Simulation summary

mBJ gives Ba3SrGe2O8 in Amm2 (+1.5% shear strain between [100] and [010]) a calculated minimum direct band gap of 4.263 eV.
HSE06+D3(BJ) gives C<sub>5</sub>H<sub>6</sub>N<sub>2</sub>O<sub>5</sub> in P-1 (-2.4% isotropic strain within the (001) plane) a calculated minimum direct band gap of 3.695 eV and a harmonic mean of the directional hole effective masses of 2.164 m₀.
DFT-PBEsol gives BaCuTeF in P4/nmm a calculated minimum direct band gap of 0.857 eV. Experiment gives it a band gap of 2.3 eV.
RS-DDH predicts that YBrClI in P-1 (-0.5% [010] uniaxial strain) has a calculated minimum direct band gap of 4.189 eV.